## ordered Sn0.5Ge0.5 (P6_3mc)
r²SCAN+D3(BJ) results
remark: doubtful: it includes the strain energy of another functional's geometry
ΔEf: 0.04 eV/atom

## cubic SrRuO3
r2SCAN results
cell volume per atom: 12.3 A^3/atom
experiment: SrRuO3 (Pnma): volume 12.08 Å³/atom (diffraction)